formula	space group	measured	method	atomic volume [Å^3/atom]
Ti$_{4}$GaC$_{3}$	P6$_{3}$/mmc	-	r²SCAN	11.9
CdAl$_{4}$As$_{4}$Se	R3m	-	r²SCAN	23.9
RbMgI$_{3}$	Pnma	-	r²SCAN+rVV10	37.0
Cs$_{3}$Tb$_{2}$Br$_{9}$	R$\bar{3}$c	volume 36.05 Å³/atom (diffraction)	r²SCAN+rVV10	36.2
InOBr	Pmmn	-	r²SCAN+rVV10	21.2
Sn$_{2}$(PO$_{4}$)Cl	Ama2	volume 17.37 Å³/atom (diffraction)	r²SCAN	17.9
melilite-type Sr$_{2}$ZnGe$_{2}$OS$_{6}$	-	volume 22.92 Å³/atom (293 K, diffraction)	r²SCAN	23.1
Rh$_{2}$MoO$_{6}$	P4$_{2}$/mnm	volume 10.68 Å³/atom (diffraction)	r²SCAN	10.7
AsSe$_{2}$	C2	-	r²SCAN+rVV10	26.5
SrCa5Te6	C2/m	-	r²SCAN+rVV10	32.8
ordered HgSe$_{0.75}$S$_{0.25}$	Pmn2$_{1}$	-	r²SCAN+rVV10	28.1
Ba$_{2}$Zr$_{3}$O$_{8}$	C2/m	-	r²SCAN	16.7
ordered Mg$_{0.5}$Hg$_{0.5}$S	P$\bar{4}$m2	-	r²SCAN	24.2
RbInTe$_{2}$	I4/mcm	-	r²SCAN+rVV10	35.9
Ca$_{2}$VWO$_{6}$	P2$_{1}$/c	-	r²SCAN+U	11.7
Zn$_{2}$HfO$_{4}$	C2/m	-	r²SCAN	12.7
Bi3AsS3	P21/m	-	r²SCAN+rVV10	27.1
Ca3SnF2	Cmcm	-	r²SCAN	22.9
Cd$_{3}$Te$_{2}$S	P3m1	-	r²SCAN+rVV10	31.2
CaSb2F12	P-1	-	r²SCAN+rVV10	14.2
ε-Ni$_{3}$N	-	-	r²SCAN	9.6
SrMg$_{2}$FeH$_{8}$	P$\bar{3}$m1	-	r²SCAN	9.4
AgAlP2S6	C2	-	r²SCAN+rVV10	20.3
Ba$_{3}$FeN$_{3}$	P6$_{3}$/m	-	r²SCAN	22.6
MgP$_{2}$	P4$_{3}$2$_{1}$2	-	r²SCAN	23.1
LaCuW$_{2}$O$_{8}$	P$\bar{1}$	volume 13.50 Å³/atom (diffraction)	r²SCAN	13.6
B$_{2}$AsP	P$\bar{4}$m2	-	r²SCAN	12.6
Y6Ru5Rh	Cmmm	-	r²SCAN	19.6
Y$_{15}$HfO$_{24}$	C2	-	r²SCAN	14.8
Be$_{2}$C	Fm$\bar{3}$m	volume 6.77 Å³/atom (diffraction)	r²SCAN	6.7
ZnFeSnO$_{4}$	Imma	-	r²SCAN+U	11.8
Y2(CN2)3	R-3c	-	r²SCAN	16.2